First-principles data

ZnCdMg$_2$O$_4$ (space group Pm) was studied in HSE06@PBE, where its calculated E$_{gap}$ equals 2.74 eV. ordered Sn$_{0.25}$Si$_{0.75}$C (space group P3m1) (+2.25% biaxial strain in the (0001) plane) was studied in HSE06@PBE, where its calculated E$_{gap}$ equals 2.18 eV. NbTiSi$_4$ (space group Pmma) (-3% biaxial strain in the (001) plane) was studied in DFT (r2SCAN), where its mean atomic volume equals 14.0 Å³/atom. B2 AgZn was studied in WC, where its mean atomic volume equals 15.2 Å³/atom. Experiment gives it a volume of 15.72 Å³/atom (diffraction). ordered Cd$_{0.2}$Zn$_{0.8}$Se (space group I$\bar{4}$m2) was studied in DFT (PBEsol), where its a-axis length equals 4.040 angstrom, its unit cell dimension c equals 28.78 angstrom, its ρ equals 5.435 g/cm3 and its ⟨d$_{NN}$⟩ equals 2.464 angstrom. wurtzite GaN (space group P6$_3$mc) (+1% uniaxial strain along [0001]) was studied in DFT (PBEsol), where its a-axis length equals 3.176 angstrom, its unit cell dimension c equals 5.235 angstrom, its ρ equals 6.082 g/cm3, its ⟨d$_{NN}$⟩ equals 1.947 angstrom, its smallest first-neighbour distance of gallium equals 1.947 angstrom and its d$_{max}$ from Ga to its first coordination shell equals 1.962 angstrom. When unstrained GaN (P63mc) is measured, the density is 6.09 g/cm³ (298 K). When unstrained GaN (hexagonal, P63mc) is measured, a = 3.19, c = 5.177 Å (polycrystal, powder X-ray diffraction). ordered Mg$_{0.75}$Zn$_{0.25}$Te (space group P$\bar{4}$3m) (+2% biaxial strain in the (111) plane) was studied in WC, where its calculated minimum direct energy gap equals 1.475 eV. Within rVV10, Zn$_3$SnSe$_3$Te (space group Pm) (remark: doubtful) is found to have a directional harmonic mean hole mass ⟨1/m$_h$*⟩⁻¹ of 0.766 m_e. Within DFT (PBEsol), Ta$_5$ZrC$_6$ (space group P$\bar{3}$m1) (-3% biaxial strain in the (0001) plane, other dimensions held) is found to have a DOS within ~0.4 eV of E$_F$ of 0.285 states/eV per atom. Within DFT (PBE), NiFe$_5$ (space group R$\bar{3}$m) is found to have a DOS within ~0.2 eV of E$_F$ of 0.944 states/eV per atom, a spin polarization near the Fermi level of -52.76 % and a highest spin magnetic moment among all atomic sites of 2.813 μ_B. SnSi$_5$C$_6$ (space group P3m1) (-3% uniaxial strain along [11-20]) was studied in DFT-LDA, where its E$_{strain}$ equals 13.37 meV per atom and its uniaxial normal stress (compression negative) equals -13.22 GPa. AgAuS (space group Cmcm) was studied in MS2 (remark: doubtful: it relaxed to a cell whose proportions differ from the given one's by over 8%), where its mean atomic volume equals 20.5 Å³/atom.